Calculated properties

crystal  space group  system  functional  remark  result  experimental value
Mg3BN3  P4/mmm, No. 123  -  B1WC  -  average volume per atom 10.5 Å³ per atom  Mg3BN3 (P63/mmc): volume = 12.46 Å³/atom (diffraction)
SnNi5Sb  P4/mmm, No. 123  -  r2SCAN+SOC  -  average volume per atom 13.9 Å³ per atom  -
SnZn2SrGe  I4mm, No. 107  in the unit cell of SrZn2GaGe  LDA  -  theoretical electronic band gap 0.00 eV  -
CsKCd2Cl4Br2  I4/mmm  -  rev-vdW-DF2  -  harmonic average of the effective mass of holes over crystal directions 0.533 m_0; Hill shear modulus 14.79 GPa; Young's modulus E in the Hill approximation 38.44 GPa; highest Γ-point phonon frequency of the simulation cell 260.4 cm^-1; Poisson's ratio (Voigt–Reuss–Hill average) 0.300; longitudinal acoustic velocity (polycrystalline average) 3.688 km/s  -
MgRbP  P4/nmm, No. 129  -  r2SCAN  -  formation energy per atom -0.78 eV/atom  -
InZrSc  P6_3/mmc, No. 194  -  HSE06  -  single-crystal elastic constant C33 164.4 GPa; single-crystal elastic constant C44 57.25 GPa; Poisson's ratio (Voigt–Reuss–Hill average) 0.292; longitudinal acoustic velocity (polycrystalline average) 4.844 km/s; aggregate shear-wave velocity VS 2.624 km/s; ΘD (elastic) 308.5 K  -
AlCuNiZr  F-43m, No. 216  -  HSE06  doubtful: it includes the strain energy of another functional's geometry  formation energy per atom -0.53 eV/atom  -
MoNbSeTe3  P3m1, No. 156  -  vdW-DF-C09  doubtful: a missing or small moment may come from starting with too little spin, or none  maximum local spin moment 0.000 Bohr magnetons  -
Cu2GaYTe4  P2/m, No. 10  -  HSE06  -  formation energy per atom -0.62 eV/atom  -
PdSrAs  Cmcm, No. 63  -  optB88-vdW  doubtful  DOS near EF (about ±0.4 eV) 0.666 states/eV per atom  -
AsScSeTe2  R-3m, No. 166  -  r2SCAN+rVV10  -  average electron effective mass 0.11 m_0  -
Ni2PtMn  P4/mmm  on the lattice of Ni2PtPd  r2SCAN  -  DOS near EF (about ±0.2 eV) 0.542 states/eV per atom; mean magnitude of the group velocity on the Fermi surface 4.351 10⁵ m/s; spin polarization P close to the Fermi level -33.45 %; maximum local spin moment 3.903 Bohr magnetons  -